- Ca3Ta2O8 (space group R-3m): r²SCAN lowest optical phonon at the zone centre (negative if imaginary) -85.72 cm⁻¹
- Zr₃Si (space group Pm3̄n, cubic): PBEsol formation energy -0.41 eV/atom [expt.: Zr3Si (P42/n): formation enthalpy = -52 kcal/mol (single crystal, 298.15 K)]
- Cd₃ZnS₃Te (space group P3m1, trigonal): PBEsol lowest optical phonon at the zone centre (negative if imaginary) 23.33 cm⁻¹
- WRu₃C₄ (space group R3m, rhombohedral): optB88-vdW computed band gap 0.00 eV
- TiZrAg (space group I4mm): PBEsol bulk modulus 118 GPa
- RbNaPH (space group P3m1): DD-r2SCANH computed band gap 2.49 eV
- TaW₃Mo₂ (space group Cmm2, orthorhombic): PET-MAD-S 1.6 (machine-learned potential) shear modulus (Hill average) 102.9 GPa, Young's modulus (Hill average) 263.3 GPa, Poisson's ratio (Hill average) 0.280, longitudinal speed of sound in a polycrystal 4.614 km/s, transverse speed of sound in a polycrystal 2.551 km/s, elastic Debye temperature 334.6 K
- Ir3Ru (space group P4/mmm): HSE06 density of states within about 0.2 eV of the Fermi level 0.715 states/eV per atom, mean Fermi velocity 7.901 10⁵ m/s
- wurtzite GaP: LDA volume 20.1 Å³/atom [expt.: GaP (F-43m): volume = 20.24 Å³/atom (diffraction)]
- MgCu₂SnTe₄ (space group I4̄2m, tetragonal): PBEsol shear modulus (Hill average) 17.87 GPa, Young's modulus (Hill average) 47.80 GPa, elastic constant C11 63.09 GPa, elastic constant C12 42.18 GPa, elastic constant C13 41.34 GPa, elastic constant C33 65.89 GPa
- AgInSnO₄ (space group I4̄, tetragonal): PBEsol elastic constant C44 13.40 GPa, Poisson's ratio (Hill average) 0.432
- V₆RhNi (space group Pm3̄, cubic): r2SCAN+SOC density of states within about 0.2 eV of the Fermi level 1.000 states/eV per atom